First-principles data

r²SCAN+rVV10 predicts that Ni3Bi2S2 (I213) has a mean atomic volume of 17.9 Å^3/atom. In the lab, Ni3Bi2S2 (C2/m) shows a volume of 18.28 Å³/atom (diffraction). DFT-PBEsol predicts that a (1 0 -1) slab of Y2GaSn (#11) has a vacuum work function of 2.84 eV. DFT-PBEsol gives Mg7CrTa16O48 (#69) a formation energy of -2.88 eV/atom. DFT-r2SCAN gives Ni2NbSn (#225) a formation energy of -0.20 eV/atom. DFT-r2SCAN predicts that ScMg2Cu (#63) has a formation energy of -0.11 eV/atom. DFT-r2SCAN predicts that Nb3Be2B2 (#71) has a volumetric mass density of 6.68 g/cc, a decomposition energy ΔEd (compound minus competing phases) of 6 meV per atom, an atomisation energy per atom of 6.23 eV/atom and a density of states at the Fermi energy of 0.25 per eV per atom. r²SCAN+U predicts that Bi7Cu16MnO32 (C2) has a K0 of 140 GPa. DFT-r2SCAN predicts that orthorhombic MnNiGe (Pnma) has a K0 of 119 GPa. DFT-r2SCAN predicts that Tm2Mo2C3 (#12) has a shear modulus of 114 GPa and a modulus of elasticity in tension of 281 GPa. DFT-r2SCAN gives Gd3SnN (#221) (remark: the magnetic order is undecided) a max. atomic moment of 7.00 Bohr magnetons, a saturation magnetisation μ_0M_s of 0.00 T, an absolute DOS spin polarization at EF of 0.00 % and an energy of the lowest non-ferromagnetic order relative to the ferromagnetic state of -3.6 meV per magnetic atom. DFT-r2SCAN predicts that MgZr4O9 (#12) has a mean atomic volume of 11.8 Å^3/atom. DFT-r2SCAN predicts that Li6Cu7 (#166) has a formation energy of -0.04 eV/atom. DFT-r2SCAN gives a (2 0 1) slab of Fe5Ga3Ge2 (#12) a vacuum work function of 4.26 eV. the RPA on formation and cohesion (on r²SCAN's orbitals) gives L12 YPd3 an E_f (RPA) of -0.92 eV/atom and a RPA cohesive energy of 4.66 eV/atom. Measurements on it find a formation enthalpy of -316 kJ/mol (give or take 0.067, by direct synthesis calorimetry). rev-vdW-DF2 predicts that LaGeI (#164) has a volumetric mass density of 5.79 g/cc, a decomposition energy ΔEd (compound minus competing phases) of 12 meV per atom and a density of states at the Fermi energy of 0.42 per eV per atom. a hybrid's calculation of manganese's light (HSE06 ΔSCF on r²SCAN+U's structure, scaled to measurement) gives Ca4B6O13 (#217) an Eem(Mn²⁺) of 2.4 eV. r²SCAN+rVV10 gives BeSiSb2 (#122) (spin polarization neglected) a volumetric mass density of 4.79 g/cc and an atomisation energy per atom of 3.53 eV/atom. DFT-r2SCAN predicts that Zr5MoN6 (C2/m) has an elongation ratio of the Wulff shape of 1.01, an equilibrium morphology flatness of 1.03, a weighted surface energy of the Wulff shape of 1.47 J/m2, an energy of formation of a 5 nm nanocrystal of -1.507 eV/atom and a Wulff crystal sphericity of 0.82. DFT-r2SCAN gives Ba9In4 (#87) a mean atomic volume of 46.0 Å^3/atom. DFT-r2SCAN gives a neutral O vacancy defect in K3IrO4 (#139) a vacancy-induced Δμ_tot of 0.00 Bohr magnetons. r²SCAN+rVV10 gives BaTbAgS3 (C2/m) a volumetric mass density of 5.65 g/cc and a decomposition energy ΔEd (compound minus competing phases) of 19 meV per atom. DFT-r2SCAN gives a (1 1 0) slab of ZnSe an ionization potential of 5.94 eV. In experiments on the (110) surface of ZnSe (F-43m), the ionisation energy is 6.82 eV ((110) face). the study of a defect (r²SCAN+rVV10, against HSE06's band edges) gives a N interstitial in CdSnAsP (#24) a ΔHf of the defect at EF = E_VBM + Eg/2 in its most favorable growth limit of 2.95 eV and a midgap interstitial formation energy E_form relative to the elemental phase of 1.92 eV. optB86b-vdW predicts that 2H-MoTe2 (#194) has an exfoliation energy of 25.9 meV Å⁻².